First-principles data

According to WC, a RhKSe2(11-20) slab (R3m, #160) (5.7 Å film) has a valence band maximum below the vacuum level of 3.32 eV.
At the HSE level, an In6Ni3Pd(11-20) slab (P3m1, #156) (8.8 Å film) shows a work function φ of 4.36 eV.
According to vdW-DF3-opt2, body-centered cubic tungsten has an average DOS within approximately ±0.4 eV of the Fermi level of 0.472 states/eV per atom, a polycrystalline shear modulus in the Voigt-Reuss-Hill approximation of 139.1 GPa, a VRH-averaged elastic modulus E of 363.6 GPa, an elastic stiffness coefficient c11 of 515.4 GPa, an elastic stiffness coefficient c12 of 212.4 GPa and an elastic stiffness coefficient c44 of 131.4 GPa. Experimentally, W (Im-3m) has a shear modulus of 160.6 GPa (293 K), a Young's modulus of 400 GPa (wire), a C11 of 523.5 GPa (295 K, ultrasonic interferometry), a C12 of 204.53 GPa (bcc, single crystal, 300 K, adiabatic) and a C44 of 160.8 GPa (bcc, 298 K).
According to HISS, the Ge(Si) defect (site 1 of 2) in TaSiC2 (Cm, #8) (1 in 12) has an average DOS within approximately ±0.4 eV of the Fermi level of 0.239 states/eV per atom.
According to r²SCAN, TaVPd2 (P4mm) has a density ρ of 12.00 g cm⁻³, a mean NN distance of 2.641 Å, a Ta–neighbour distance averaged over the 14 closest atoms of 2.909 Å and a V–neighbour distance averaged over the 14 closest atoms of 2.878 Å.
According to HSE06+D3(BJ), the Be(Pt) defect in 1T-platinum diselenide (1 in 9) (remark: doubtful: it includes the strain energy of another functional's geometry) has a substitution energy of 0.72 eV.
According to PET-MAD-S 1.6 (machine-learned potential), cesium silver bismuth iodide double perovskite has a formation enthalpy of -1.16 eV atom⁻¹.
According to HSE, an AgAuScY(110) slab (P4mm, #99) (9.7 Å film) has a calculated E_gap of 0.00 eV.
According to r²SCAN, ordered Mg0.5Hg0.5GeAs2 (C2, #5) has an a-axis length of 8.432 Å, a cell length b of 11.23 Å, a length of lattice vector c of 5.964 Å, a density ρ of 5.568 g cm⁻³, a mean NN distance of 2.489 Å and a Ge–neighbour distance averaged over the 4 closest atoms of 2.444 Å.
At the GGA-PBEsol level, PtRu5 (P-6m2, #187) shows a formation enthalpy of 0.01 eV atom⁻¹.
According to r²SCAN, the Tl(i)^× defect in TlBaO6I (P312, #149) (27-atom cell) has a total spin magnetic moment of the cell of 1 μB and a max. atomic spin moment m_s of 0.198 μB.
According to r²SCAN+SOC, an Ir3VCa2(10-10) slab (P63/mmc, #194) (14.2 Å film) has a work function φ of 3.13 eV.
According to GGA-PBEsol, the V(P)^× defect in Hf3P (Cmcm, #63) (24-atom cell) has an average DOS within approximately ±0.4 eV of the Fermi level of 0.758 states/eV per atom.
According to r²SCAN, Ni substituting for Cu in V4AuCuC2 (P-6m2) (1 in 4) has an a-axis length of 2.896 Å, a length of lattice vector c of 12.98 Å, a mean distance between the dopant and its 12 nearest neighbours of 2.762 Å and a lattice volume change on a per-atom basis of -0.568 %.
At the GGA-PBEsol level, Zr3Mg (R-3m, #166) shows an elastic stiffness coefficient c13 of 44.47 GPa, an elastic stiffness coefficient c33 of 146.6 GPa, an elastic stiffness coefficient c44 of 27.46 GPa, a Poisson's ratio from the Hill-averaged bulk and shear moduli of 0.332, an isotropic aggregate V_P of 4.600 km s⁻¹ and a shear sound speed (polycrystalline) of 2.308 km s⁻¹.
According to GGA-PBEsol, Ag3SeF2 (Immm) has an average DOS within approximately ±0.4 eV of the Fermi level of 0.233 states/eV per atom.
According to HSEsol, the (010) surface of Sr2CdTeO6 (C2/m) (5.7 Å film) has a calculated E_g (direct) of 2.638 eV. Experimentally, bulk Sr2CdTeO6 (P21/c) has a band gap of 3.8 eV (powder, diffuse reflectance).
At the GGA-PBEsol level, the Al(Ge) defect in SnAg2LaGe (I4mm, #107) (1 in 5) shows an average DOS within approximately ±0.4 eV of the Fermi level of 0.300 states/eV per atom.
At the GGA-PBEsol level, Co3Ru3Mo2 (P-6m2, #187) shows an average DOS within approximately ±0.4 eV of the Fermi level of 0.945 states/eV per atom.
At the r²SCAN+rVV10+SOC level, the V(Rh)^× defect in RhLaAsO (P4/nmm, #129) (32-atom cell) shows an average DOS within approximately ±0.4 eV of the Fermi level of 0.377 states/eV per atom.
According to rev-vdW-DF2, the V(Al)^× defect (site 4 of 5) in Al7AgLa2 (P4mm, #99) (40-atom cell) has an average DOS within approximately ±0.4 eV of the Fermi level of 0.366 states/eV per atom.
At the HSE level, a Ga2Co2Ge(10-10) slab (P-3m1, #164) (3.4 Å film) shows a calculated E_gap of 0.00 eV.
According to r²SCAN-L, SnPtS2Te2 (P3m1) has an average DOS within approximately ±0.4 eV of the Fermi level of 0.266 states/eV per atom.
At the DFT-LDA level, MgBaH4 (Cmcm, #63) shows a calculated largest energy gap near the Fermi level of 2.019 eV and a calculated energy of the lowest unoccupied state relative to the highest occupied state of 2.019 eV.